DFT results

Mn2Ga5 in P4/mbm, No. 127, (1 0 0) surface plane, 4.3 Å film
functional: r2SCAN
work function: 4.22 eV

Ni3PtCu12 in Im-3m, No. 229
functional: r2SCAN
mass density: 10.20 g/cm3
⟨dNN⟩: 2.499 angstrom
a: 7.174 angstrom
average distance between Pt and its 12 nearest neighbours: 2.579 angstrom
average distance between Ni and its 12 nearest neighbours: 2.522 angstrom

Y3Ag3SnSe8 in R-3m, No. 166, Pt substitutional on Ag (PtAg), 1 in 6
functional: HSE06
remark: doubtful: it includes the strain energy of another functional's geometry
energy of substitution: 0.85 eV

Hf6PtP2 in P-62m, No. 189
functional: PBEsol
cell volume per atom: 18.3 Å³/atom

Mo2PtAl9 in R3, neutral Al-on-Mo antisite (next to 9 Al and 3 Pt), 48-atom cell
functional: HISS
remark: doubtful: the average over energy may be far from the value at the Fermi level itself, and can even change the other way
mean density of states in a window of roughly ±0.4 eV centred on EF: 0.244 states/eV per atom

V2WSi2 in P4/mbm, No. 127, (1 0 0) surface plane, 9.7 Å film
functional: r2SCAN+SOC
remark: doubtful: it includes the strain energy of another functional's geometry
γ_surf: 2.50 J m⁻²

Mg2NiCu3 in R-3m, No. 166, neutral Ni antisite on the Cu site (NiCu), 24-atom cell, from the pure elements
functional: SevenNet-l3i5 (machine-learned potential)
E_f: -0.17 eV

Ti2Co3Ni in R-3m, No. 166, Mn substitutional on Ti (MnTi), 1 in 8
functional: SOGGA
mean density of states in a window of roughly ±0.4 eV centred on EF: 1.330 states/eV per atom
spin polarization near the Fermi level: -27.32 %
net spin magnetic moment per cell: 13.33 μB
highest spin magnetic moment among all atomic sites: 3.356 μB

TiNbCN in I41md, No. 109, (1 1 0) surface plane, 9.2 Å film
functional: r2SCAN
⟨dNN⟩: 2.067 angstrom
height difference between the highest and lowest nuclei in the film: 7.774 angstrom
closest atom–atom distance: 1.995 angstrom

Ta2W2SSe7 in P3m1, No. 156
functional: r2SCAN+D3(BJ)
a: 3.356 angstrom
c-axis length: 25.79 angstrom

IrNi2 in I4/mmm, No. 139, (0 0 1) surface plane, 20.6 Å film
functional: PBEsol
work function: 4.96 eV

Nb6RuAu in Pm-3, No. 200, neutral Au antisite on the Ru site (AuRu), 32-atom cell, from the pure elements
functional: BEEF-vdW
remark: doubtful: it includes the strain energy of another functional's geometry
E_f: 0.70 eV

U3O8 in P-31m, No. 162
functional: r2SCAN
magnetic moment per atom: 0.18 μB per atom

Ta4V3 in P6/mmm, No. 191
functional: HSE06
mean density of states in a window of roughly ±0.4 eV centred on EF: 0.699 states/eV per atom

MgHg2Se3 in Imm2, No. 44, (1 0 0) surface plane, 4.3 Å film
functional: r2SCAN
VBM depth below vacuum: 5.90 eV

L12 TaRh3, (1 1 1) surface plane, 13.3 Å film
functional: r2SCAN+SOC
γ_surf: 2.62 J m⁻²

BaMg2LaCo in P4/mmm, neutral Mg vacancy, 30-atom cell
functional: HSE06
mean density of states in a window of roughly ±0.4 eV centred on EF: 0.555 states/eV per atom

VGa2 in Fddd, No. 70
functional: MACE-MPA-0 (machine-learned potential)
formation energy: -0.13 eV/atom

TiNb3 in Fm-3m, No. 225, neutral Nb-site vacancy (VNb) (next to 8 Nb), 32-atom cell
functional: v2-sregTM
mean density of states in a window of roughly ±0.4 eV centred on EF: 1.371 states/eV per atom

HgGaAlS3Se in P1, No. 1, neutral Se antisite on the Hg site (SeHg), 35-atom cell, from the pure elements
functional: LDA
remark: doubtful: it includes the strain energy of another functional's geometry
E_f: 1.81 eV

BaMgTe2O7 in Ama2, No. 40
functional: r2SCAN
a: 5.578 angstrom
b-axis lattice constant: 15.28 angstrom
c-axis length: 7.323 angstrom
measured: a = 5.558, b = 15.215, c = 7.307 Å (296 K, diffraction, on the paper's own axes)

Hf4ZrS8Te2, sheet
functional: HSE06
computed largest gap near EF: 0.687 eV
computed energy separation between the highest filled and lowest empty states: 0.687 eV

Rb3PoH in R-3m, No. 166, neutral Rb self-interstitial (Rb_{i}), 35-atom cell
functional: r2SCAN
remark: doubtful: the moment doesn't fit the electron count, so bands are partly filled on this k-mesh
computed largest gap near EF: 2.289 eV
computed energy separation between the highest filled and lowest empty states: 0.000 eV

CuSiO3 in Pmma, No. 51, Li substitutional on Cu (LiCu), 1 in 8
functional: HSE06
remark: not the ground state; doubtful
computed largest gap near EF: 2.647 eV
measured: undoped CuSiO3 (dehydrated dioptase, R-3): band gap 3.52 eV (powder, 300 K, UV-VIS reflectance)